| formula | symmetry | system | functional | remark | result | measured |
|---|---|---|---|---|---|---|
| Al1 Ca1 Ga2 Mg1 | F222 | - | r2SCAN+SOC | - | average volume per atom 20.8 Å3/atom | - |
| S2 Te1 Zn3 | I-4m2 | - | PBEsol | - | enthalpy of formation -0.63 eV atom⁻¹ | - |
| As2 F2 O6 Ti1 | P-3 | - | SCAN+rVV10 | - | enthalpy of formation -2.12 eV atom⁻¹ | - |
| Pb2 S2 Se3 Zn3 | R3m | - | r2SCAN50 | - | average volume per atom 26.9 Å3/atom | - |
| Co7 Ir1 | Fm-3m | on the lattice of IrRh7 | LDA (VWN) | - | mean density of states in a window of roughly ±0.2 eV centred on EF 1.487 states/eV per atom; spin polarization near the Fermi level -71.72 %; largest atomic spin magnetic moment 1.935 μB | - |
| Ag3 Pt1 | Pm-3m | - | vdW-DF2 | without LO-TO splitting | ω_max(Γ) 160 cm-1 | - |
| CsCl-type MnPd | - | -2.4% biaxial strain in the (001) plane | r2SCAN | not the ground state | min. optical phonon freq. at Γ (imag. as negative) 195.7 cm-1 | - |
| Mg6Bi2N | Fm-3m | - | r2SCAN | - | average volume per atom 20.5 Å3/atom | - |
| scandium aluminate | P2_1/m | +3% biaxial strain in the (100) plane | r2SCAN | without LO-TO splitting | ω_max(Γ) 790 cm-1 | - |
| HfZr5Rh4Cu2 | I4mm | - | r2SCAN | - | mean density of states in a window of roughly ±0.4 eV centred on EF 0.787 states/eV per atom; max. Γ phonon freq. (computed cell) 208.9 cm-1; mixing energy relative to Hf3Rh2Cu and Zr3Rh2Cu in the P4/mmm structure 2.896 meV per atom | - |
| La1 P2 Rh2 | I4/mmm | - | HSE06 | - | calculated energy gap 0.00 eV | - |
| strontium hexafluoroplumbate | R-3 | on the lattice of BaPbF6 | r2SCAN | - | mean nearest-neighbour (NN) spacing 2.170 Å; average nearest-neighbor distance at the 12-coordinate Sr site 2.827 Å | - |
| Ag1 Cu1 | I4_1/amd | - | MACE-MPA-0 (machine-learned potential) | - | compression modulus 102 GPa | - |
| Ga1 Mn5 | Cmmm | - | PET-OMat-S (machine-learned potential) | without LO-TO splitting | ω_max(Γ) 278 cm-1 | - |
| Ta1 W5 | Cmmm | -3.6% uniaxial strain along [001], other dimensions held | EAM (force field) | without LO-TO splitting | ω_max(Γ) 249 cm-1 | - |
| Ca2AgAl7 | P4mm | - | BLYP | - | average volume per atom 22.1 Å3/atom | - |
| F2 Mn1 O2 Sr2 | I4/mmm | - | BLYP | not the ground state | mean density of states in a window of roughly ±0.2 eV centred on EF 0.289 states/eV per atom; spin polarization near the Fermi level -81.36 %; largest atomic spin magnetic moment 2.902 μB | - |
| Sr4Sb2O | I4mm | -1% uniaxial strain along [001] | TASK | - | calculated energy gap 2.00 eV | - |
| tetrapalladium sulfide | P-42_1c | +2.4% uniaxial strain along [100] | PET-OMat-S (machine-learned potential) | - | E_strained − E_unstrained 3.247 meV per atom; σ_uniaxial (tensile > 0) 2.866 GPa | - |
| NbRuIrMo | Pmmm | - | HSE06 | - | mean density of states in a window of roughly ±0.2 eV centred on EF 0.738 states/eV per atom; mean Fermi velocity ⟨vF⟩ 7.005 10⁵ m/s | - |
| Ba2 Bi1 Nb1 O6 | R-3 | +1% biaxial strain in the (0001) plane | HSE06 | - | calculated lowest direct band-gap energy E_dir 3.199 eV | Ba2 Bi1 Nb1 O6 (double perovskite, R-3): smallest direct gap 3.24 eV (film, UV-vis transmission and reflection) |
| Ca1 Cs1 P1 | P4/nmm | at 2 GPa | r2SCAN | - | (V − V0)/V0 -6.845 % | - |
| Ag2 Cu2 S4 Ti1 | I-42m | - | HSE06 | - | enthalpy of formation -0.71 eV atom⁻¹ | - |
| Al3 Cu1 P2 Se2 | P-4m2 | - | r2SCAN+D3(BJ)-ATM | without LO-TO splitting | ω_max(Γ) 459 cm-1 | - |
| ordered Cd0.5Hg0.5Se0.5Te0.5 | Pm | - | PBEsol | - | compression modulus 46 GPa | - |
| ordered W0.5Mo0.5Ru3 | P-6m2 | - | r2SCAN | - | mean density of states in a window of roughly ±0.2 eV centred on EF 0.988 states/eV per atom | - |
| N5 P1 Sr9 | Cm | - | HSE06 | - | enthalpy of formation -0.51 eV atom⁻¹ | - |
| B1 Ni1 Pt2 Y1 | P4/mmm | - | RPA@r2SCAN | - | enthalpy of formation -0.64 eV atom⁻¹ | - |
| tetragonal zircon BiVO4 | I41/amd | -0.8% uniaxial strain along [100] | r2SCAN | without LO-TO splitting | ω_max(Γ) 880 cm-1 | unstrained BiVO4 (I41/amd): highest zone-centre phonon 858 cm⁻¹ (Raman) |
| Ag1 Au2 Cu2 | C2/c | +1.5% biaxial strain in the (001) plane, other dimensions held | v2-sregTM | - | mean density of states in a window of roughly ±0.2 eV centred on EF 0.283 states/eV per atom | - |
| PdSe2Br6 | P-1 | at 2 GPa | PBEsol+DMFT | - | largest lasting magnetic moment of any d shell in the paramagnetic regime 0.000 μB; largest equal-time local magnetic moment of any d shell 0.791 μB | - |
| ordered Cd0.25Zn0.75S0.25Te0.75 | Amm2 | - | HSE06 | - | calculated energy gap 1.65 eV | - |